Computed values

Within SevenNet-0 (machine-learned potential), LaAlB2O6 (space group R-3) is found to have a lowest zone-centre optic mode frequency (negative when imaginary) of 115.0 cm^-1.
ZnWSe4 (space group C2/c) was studied in rVV10, where its mean first-shell distance at the Se site equals 2.544 Å.
Within DFT (r2SCAN), Ba2CuAgGe6 (space group Amm2) is found to have a volume of 22.1 Å3/atom.
CaGeTe2 (space group R-3m) (at 1 GPa) was studied in r²SCAN0, where its computed direct gap E_g,dir equals 2.803 eV.
Within HISS, Fe2Si (space group P-3m1) (+0.5% biaxial strain in the (0001) plane) is found to have a computed E_gap of 0.00 eV.
When Zr3Sn (Pm-3n) is measured, the volume is 22.31 Å³/atom (diffraction). A15 Zr3Sn was studied in DFT (LDA), where its volume equals 21.1 Å3/atom.
SrAcGaO4 (space group I4mm) was studied in HLE16, where its computed E_gap equals 4.24 eV.
MgPb2SnS4 (space group P2/m) (+1.2% uniaxial strain along [100]) was studied in SCAN+rVV10, where its volume equals 23.6 Å3/atom.
Experiment gives unstrained Bi2O3 (monoclinic, P21/c) a refractive index of 2.45 (at 589 nm, only one index listed). alpha-Bi2O3 (space group P21/c) (+1.6% biaxial strain in the (001) plane, other dimensions held) was studied in DFT (r2SCAN), where its lowest zone-centre optic mode frequency (negative when imaginary) equals 33.48 cm^-1, its orientationally averaged electronic relative permittivity ε_r,∞ equals 5.744 and its directionally averaged long-wavelength refractive index equals 2.397.
Pb3Si2C3 (space group Fmm2) was studied in DFT (r2SCAN), where its lowest zone-centre optic mode frequency (negative when imaginary) equals -167.7 cm^-1.
Zn4S2SeTe (space group R3m) was studied in DFT-PBEsol, where its formation energy from the elements equals -0.63 eV per atom.
Within DFT-PBEsol, GaBNP (space group Pmc21) (-3.6% uniaxial strain along [100]) is found to have a volume of 11.4 Å3/atom.
Within DFT (LDA), Hf2SnSe6 (space group P-3m1) (+1% biaxial strain in the (0001) plane) is found to have a volume of 24.2 Å3/atom.
Within HISS, La2RhPtGa6 (space group Amm2) is found to have a volume of 19.8 Å3/atom.
Measurements on MoTe2 (P63/mmc) find a volume of 24.96 Å³/atom (diffraction). MoTe2 (space group P-6m2) was studied in rVV10, where its volume equals 27.3 Å3/atom.
Within hybrid DFT (HSE06), SnGe2STe2 (space group P3m1) (at 1 GPa) is found to have a computed E_gap of 0.78 eV.
Cu3CdZn2Te6 (space group P3m1) was studied in DFT (r2SCAN), where its volume equals 27.7 Å3/atom.
In2GaAlSb4 (space group Pm) was studied in hybrid DFT (HSE06), where its computed direct gap E_g,dir equals 0.437 eV.
ZrTa2Rh9 (space group P-3m1) (+1% uniaxial strain along [11-20]) was studied in DFT (r2SCAN), where its lattice parameter along the a axis equals 5.495 Å, its cell parameter along the c axis equals 6.716 Å, its theoretical density equals 12.96 g cm⁻³, its average nearest-neighbor distance equals 2.719 Å, its shortest Ta–neighbor distance in the first coordination shell equals 2.723 Å and its maximum distance from Ta to its first-shell neighbors equals 2.775 Å.
Within PBEsol+DMFT, WMo2 (space group Cmcm) is found to have a largest long-lived d-shell local moment in the paramagnetic state of 0.033 Bohr magnetons, a largest instantaneous d-shell moment m_inst of 1.738 Bohr magnetons and a quasiparticle mass enhancement of 1.070.
Within DFT (LDA), OsSb4 (space group C2221) (remark: doubtful: the gap is so narrow that the bands may be inverted) is found to have an electron band mass of 0.44 m_e.
Al4NP2As (space group P-4m2) was studied in PET-OMat-S (machine-learned potential), where its lowest zone-centre optic mode frequency (negative when imaginary) equals 86.69 cm^-1.
W3Zn2CdIn6 (space group Fmmm) was studied in PET-OMAD-S (machine-learned potential) (remark: without LO-TO splitting), where its highest phonon wavenumber at q = 0 (without LO–TO splitting) equals 217 cm^-1.
Pt2Ga2Al (space group P-3m1) was studied in PET-OMat-S (machine-learned potential), where its Voigt–Reuss–Hill shear modulus equals 49.96 GPa, its Hill Young's modulus E_H equals 133.4 GPa, its elastic modulus C11 equals 191.9 GPa, its elastic modulus C12 equals 94.39 GPa, its elastic modulus C13 equals 105.5 GPa and its elastic modulus C33 equals 227.3 GPa.
Within DFT-PBEsol, Ta2Nb2AsN3 (space group Pmm2) is found to have a volume of 12.2 Å3/atom.
Within rev-vdW-DF2, BaSrPt2Ge6 (space group Amm2) (-1% uniaxial strain along [001]) is found to have a volume of 22.0 Å3/atom.
ordered Sr0.5Ca0.5Cu (space group Amm2) was studied in PET-OMat-S (machine-learned potential), where its formation energy from the elements equals -0.11 eV per atom.
M'-GdTaO4 (+1% biaxial strain in the (001) plane) was studied in DFT-PBEsol, where its maximum distance from Gd to its first-shell neighbors equals 2.562 Å and its strain component in the direction normal to (001) equals -0.712 %.
When MgVO3 (Cmmm) is measured, the volume is 13.88 Å³/atom (diffraction). MgVO3 (space group Cmcm) was studied in PET-OMat-S (machine-learned potential), where its volume equals 14.5 Å3/atom.
Au3AlGa2O6 (space group C2/m) was studied in hybrid DFT (HSE06) (remark: doubtful), where its directional harmonic mean hole mass ⟨1/m_h*⟩⁻¹ equals 0.366 m_e.
Within DFT (r2SCAN), Zn3Al (space group R-3m) is found to have a computed E_gap of 0.00 eV.
Within DFT (r2SCAN), Sc8Zr2ZnHg (space group I4/mmm) (-2% uniaxial strain along [110]) is found to have a computed E_gap of 0.00 eV.